Simulation summary

We ran TASK on the (11-20) surface plane of copper indium disulfide (CuInS₂) [R3m] (9.7 Å thick film) and found that its computed VBM–CBM gap is 0.63 eV. Measurements on bulk CuInS2 (I-42d) find a band gap of 1.5 eV (optical absorption and thermoreflectance).

When the (110) surface plane of RhIr₂Fe [Pmm2] (6.5 Å thick film) is calculated with hybrid DFT (HSE06) (remark: not the ground state), the computed VBM–CBM gap is 0.00 eV.

When the (100) surface plane of W₂B₃ [Imm2] (6.1 Å thick film) is calculated with r2SCAN+SOC, the computed VBM–CBM gap is 0.00 eV.

When SnZrS₄ [P2₁] is calculated with GW (G0W0@r2SCAN), the computed VBM–CBM gap is 1.53 eV.

When the (110) surface plane of MnSn₂Te₄ [C2/m] (11.7 Å thick film) is calculated with DFT-PBEsol, the computed VBM–CBM gap is 0.00 eV.

When SnCd₂Pd₃Gd₃ [Amm2] is calculated with hybrid DFT (HSE06), the computed VBM–CBM gap is 0.00 eV.

We ran hybrid DFT (HSE06) on CdAgCsTe₂ [I-4m2] and found that its computed VBM–CBM gap is 1.77 eV.

When the (110) surface plane of Al₃AgNi₂ [P4/mmm] (10.2 Å thick film) is calculated with hybrid DFT (HSE06), the computed VBM–CBM gap is 0.00 eV.

We ran DFT-PBEsol on the (001) surface plane of VRb₂Se₅ [C2] (14.8 Å thick film) (remark: not the ground state) and found that its computed VBM–CBM gap is 0.00 eV.

When the (110) surface of AgCu2Zn3 [P4/mmm] (4.0 Å film) is calculated with DFT-PBEsol, the computed VBM–CBM gap is 0.00 eV.

When a (110) slab of Ag₄NiSc₅ (thickness: approx. 9 Å, indexing: ordered cell) is calculated with DFT (r2SCAN), the computed VBM–CBM gap is 0.00 eV.

We ran hybrid DFT (HSE06) on the (110) surface plane of SnRuSc₂ [P4/mmm] (9.1 Å thick film) and found that its computed VBM–CBM gap is 0.00 eV.

When the (11-20) surface plane of Ag₂CaSrAs₂ [P-3m1] (8.9 Å thick film) is calculated with HISS, the computed VBM–CBM gap is 0.85 eV.

When the (110) surface plane of Pd₂TiHf₃ [P4mm] (4.6 Å thick film) is calculated with hybrid DFT (HSE06), the computed VBM–CBM gap is 0.00 eV.

We ran DFT (LDA) on the (11-20) surface plane of AlPtCaSr [R3m] (12.9 Å thick film) and found that its computed VBM–CBM gap is 0.00 eV.

We ran DFT-PBEsol on the (100) surface plane of Cd₂MgS₃ [Cmc2₁] (6.1 Å thick film) and found that its computed VBM–CBM gap is 2.48 eV.

We ran DFT (LDA) on W₃Ta₄Ti₄ [C2/m] and found that its computed VBM–CBM gap is 0.00 eV.

We ran HSEsol on the (010) surface plane of Ni₃PtCo₂ [Amm2] (7.7 Å thick film) and found that its computed VBM–CBM gap is 0.00 eV.

We ran HSEsol on the (10-11) surface plane of AgPt [R-3m] (9.6 Å thick film) and found that its computed VBM–CBM gap is 0.00 eV.

When indium orthoniobate (InNbO₄) [P2/c] is calculated with hybrid DFT (HSE06), the computed VBM–CBM gap is 4.82 eV.

When the (100) surface plane of B₃N₂P [I-4m2] (6.9 Å thick film) is calculated with hybrid DFT (HSE06), the computed VBM–CBM gap is 0.86 eV.

We ran DFT (r2SCAN) on cubic potassium silicofluoride [Fm-3m] and found that its computed VBM–CBM gap is 8.64 eV. Experimentally, it has an optical gap of 9.6 eV (powder, 7.3 K, exciton peak in synchrotron VUV luminescence excitation spectrum).

When a (110) slab of MnW₂Ti (approximately 9 Å thick, with Zr on the outermost Ti sites) is calculated with DFT-PBEsol, the computed VBM–CBM gap is 0.00 eV.

When the (100) surface plane of actinium oxychloride (AcOCl) [P4/nmm] (8.4 Å thick film) is calculated with hybrid DFT (HSE06), the computed VBM–CBM gap is 5.04 eV.

When the (10-10) surface plane of Pb₆Se₅Te [P-3m1] (7.5 Å thick film) is calculated with HSEsol, the computed VBM–CBM gap is 1.35 eV.

We ran DFT (r2SCAN) on the (0001) surface of hcp Co [P63/mmc] (6.0 Å film) and found that its computed VBM–CBM gap is 0.00 eV. Experiment gives bulk Co (P63/mmc) a band gap of 0 eV (a metal, no gap).

When the (100) surface plane of CuAuPtTi [I-4m2] (7.8 Å thick film) is calculated with PBEsol+DMFT, the computed VBM–CBM gap is 0.00 eV.

When the (110) surface of CuBO2 [I-42d] (9.1 Å film) is calculated with DFT (LDA), the computed VBM–CBM gap is 1.23 eV.

When Zn₄Cd₂S₃Se₃ [Cm] is calculated with SOGGA11-X, the computed VBM–CBM gap is 4.00 eV.

We ran HSEsol on Hf4Ni4BiSb3 [Fmm2] and found that its computed VBM–CBM gap is 0.00 eV.

When thallium nickelate (TlNiO₃) [Pnma] is calculated with HISS, the computed VBM–CBM gap is 0.00 eV.

When the (010) surface of Ti2RuCoSi2 [Pmn21] (12.2 Å film) is calculated with DFT (r2SCAN), the computed VBM–CBM gap is 0.00 eV.